{"formula": "Mn4GeSe8", "sg": "R-3m", "xc": "r2SCAN meta-GGA", "m(Ge) [Bohr magnetons]": 0.04}
{"formula": "cubic TiCo4Zn", "sg": "F-43m", "xc": "r2SCAN meta-GGA", "m(Ti) [Bohr magnetons]": -0.76, "m(Co) [Bohr magnetons]": 1.74, "m(Zn) [Bohr magnetons]": -0.04}
{"formula": "TlCa2PuCl8", "sg": "P2/m", "xc": "r2SCAN+rVV10", "m(Pu) [Bohr magnetons]": 4.70}
{"formula": "monoclinic Tl3MgPu2S6", "sg": "C2/m", "xc": "r2SCAN+rVV10", "m(Pu) [Bohr magnetons]": 4.38}
{"formula": "monoclinic Fe4NiPd2Pt2", "sg": "C2/m", "xc": "r2SCAN meta-GGA", "m(Ni) [Bohr magnetons]": 0.93, "m(Pd) [Bohr magnetons]": 0.31, "m(Pt) [Bohr magnetons]": 0.42}
{"formula": "triclinic Hg3MoSe2F6", "sg": "P-1", "xc": "r2SCAN+U", "m(Mo) [Bohr magnetons]": 1.10}
{"formula": "monoclinic BaMgAl", "sg": "C2/m", "xc": "r2SCAN meta-GGA", "m(Ba) [Bohr magnetons]": 0.06, "m(Al) [Bohr magnetons]": 0.07}
{"formula": "orthorhombic LaYGa", "sg": "Pnma", "xc": "r2SCAN meta-GGA", "m(La) [Bohr magnetons]": 0.28, "m(Y) [Bohr magnetons]": 0.16, "m(Ga) [Bohr magnetons]": -0.08}
{"formula": "trigonal SrNpTaO6", "sg": "P-31c", "xc": "r2SCAN meta-GGA", "m(Np) [Bohr magnetons]": 1.81, "m(O) [Bohr magnetons]": -0.03}
{"formula": "trigonal NiVBr6", "sg": "P-31m", "xc": "r2SCAN+U+rVV10", "m(Ni) [Bohr magnetons]": 1.60, "m(V) [Bohr magnetons]": 1.19}
{"formula": "orthorhombic CoTa2Se5", "sg": "Cmcm", "xc": "r2SCAN+rVV10", "m(Co) [Bohr magnetons]": 1.31, "m(Ta) [Bohr magnetons]": -0.14}
{"formula": "orthorhombic SrRhO2", "sg": "Cmcm", "xc": "r2SCAN meta-GGA", "m(Rh) [Bohr magnetons]": 0.19, "m(O) [Bohr magnetons]": 0.06}
{"formula": "triclinic Cu6OF11", "sg": "P1", "xc": "r2SCAN meta-GGA", "m(O) [Bohr magnetons]": 0.37}
{"formula": "tetragonal Zr5Fe4Rh", "sg": "P4/mmm", "xc": "r2SCAN meta-GGA", "m(Rh) [Bohr magnetons]": -0.06}
{"formula": "trigonal Cs2LiRuH6", "sg": "P-3m1", "xc": "r2SCAN meta-GGA", "m(Ru) [Bohr magnetons]": 0.52}
{"formula": "monoclinic CsCu2TcCl8", "sg": "C2/m", "xc": "r2SCAN+rVV10", "m(Cu) [Bohr magnetons]": 0.39, "m(Tc) [Bohr magnetons]": 1.94}
{"formula": "rhombohedral AgCu(SO4)2", "sg": "R-3", "xc": "r2SCAN+U", "m(Ag) [Bohr magnetons]": 0.06, "m(Cu) [Bohr magnetons]": 1.00}
{"formula": "orthorhombic Ta5MnRu6", "sg": "Immm", "xc": "r2SCAN meta-GGA", "m(Mn) [Bohr magnetons]": 3.99}
{"formula": "MnNi5", "sg": "Amm2", "xc": "r2SCAN meta-GGA", "m(Mn) [Bohr magnetons]": 3.51}
{"formula": "monoclinic PbPaCl6", "sg": "C2/m", "xc": "r2SCAN+rVV10", "m(Pa) [Bohr magnetons]": 0.92}
{"formula": "monoclinic Tl2CuMn2Se6", "sg": "C2/m", "xc": "r2SCAN meta-GGA", "m(Cu) [Bohr magnetons]": -0.36, "m(Mn) [Bohr magnetons]": 3.50}
{"formula": "1T-lithium titanium disulfide", "xc": "r2SCAN meta-GGA", "m(Ti) [Bohr magnetons]": 0.67}
{"formula": "monoclinic CaGd2B10O19", "sg": "C2", "xc": "r2SCAN meta-GGA", "m(Gd) [Bohr magnetons]": 6.83}
{"formula": "rhombohedral Li4Ce3PaSe8", "sg": "R-3m", "xc": "r2SCAN meta-GGA", "m(Ce) [Bohr magnetons]": 1.08, "m(Pa) [Bohr magnetons]": 1.24}
{"formula": "RhPt6Zn", "sg": "P4/mmm", "xc": "r2SCAN meta-GGA", "m(Rh) [Bohr magnetons]": 1.08}
{"formula": "trigonal CuZnF6", "sg": "P-31c", "xc": "r2SCAN meta-GGA", "m(Cu) [Bohr magnetons]": 0.81, "m(Zn) [Bohr magnetons]": -0.10, "m(F) [Bohr magnetons]": 0.04}
{"formula": "monoclinic Rb2CrNpSe4", "sg": "P2/m", "xc": "r2SCAN+rVV10", "m(Cr) [Bohr magnetons]": 3.22, "m(Np) [Bohr magnetons]": 3.60}
{"formula": "C14 Laves phase ZrFe2", "xc": "r2SCAN meta-GGA", "m(Zr) [Bohr magnetons]": -0.72, "observed": "ZrFe2 (Fd-3m): ordered moment = -0.32 μB (single crystal, for Zr, 4.2 K, polarized and unpolarized neutron diffraction)"}
{"formula": "tetragonal Mg3FePd12", "sg": "P4/mmm", "xc": "r2SCAN meta-GGA", "m(Fe) [Bohr magnetons]": 3.54}
{"formula": "Ti2MnCoIr2Ga2", "sg": "P-4m2", "xc": "r2SCAN meta-GGA", "m(Ti) [Bohr magnetons]": -0.14, "m(Mn) [Bohr magnetons]": 3.58, "m(Co) [Bohr magnetons]": -1.64}
{"formula": "Ba2ZnGa2", "sg": "Immm", "xc": "r2SCAN meta-GGA", "m(Ba) [Bohr magnetons]": 0.06, "m(Ga) [Bohr magnetons]": 0.04}
{"formula": "triclinic VO(SO4)·6H2O", "sg": "P-1", "xc": "r2SCAN+U+rVV10", "m(V) [Bohr magnetons]": 0.73}